PBEsol+DMFT predicts that HfVCoSi2 [I-4m2] has a theoretical energy gap of 0.00 eV.
sX-LDA gives monoclinic Sc4SeSTe4 [Pm, no. 6] a theoretical energy gap of 1.07 eV.
DFT (PBEsol) predicts that tetragonal Ag4WO5 [I4/m, no. 87] has a theoretical energy gap of 0.00 eV.
As measured, Ga2Te5 (I4/m) has a smallest direct gap of 1.36 eV (film, optical absorption corrected for scattering). HSE06+D3 predicts that orthorhombic digallium pentatelluride [Cmc21, no. 36] (+1.6% uniaxial strain along [100], other dimensions held) has a theoretical energy gap of 1.22 eV.
TPSS predicts that tetragonal SnGe3Si6 [I-4m2, no. 119] has a theoretical energy gap of 0.35 eV.
DFT (r2SCAN) gives cubic SrMn7O12 (-3% biaxial strain in the (001) plane) a theoretical energy gap of 0.00 eV.
hybrid DFT (HSE06) predicts that MgCu2SiSSe3 [Cm] (+0.8% biaxial strain in the (001) plane) has a theoretical energy gap of 2.19 eV.
HSE06+D3(BJ) predicts that triclinic C8H5BrN4 [P-1, no. 2] (at 3 GPa) has a theoretical energy gap of 3.51 eV.
CAM-B3LYP predicts that triclinic C10H14MgN4O8 [P-1, no. 2] (-1.5% biaxial strain in the (001) plane) has a theoretical energy gap of 8.05 eV.
DFT (PBEsol) gives orthorhombic WMn2AlB4 [Pmmm, no. 47] a theoretical energy gap of 0.00 eV.
r2SCAN+D3(BJ) gives monoclinic SbTeSe4 [C2/m, no. 12] a theoretical energy gap of 0.00 eV.
r2SCAN+rVV10 gives tetragonal Ti3Ru2Al [P4/mmm, no. 123] a theoretical energy gap of 0.00 eV.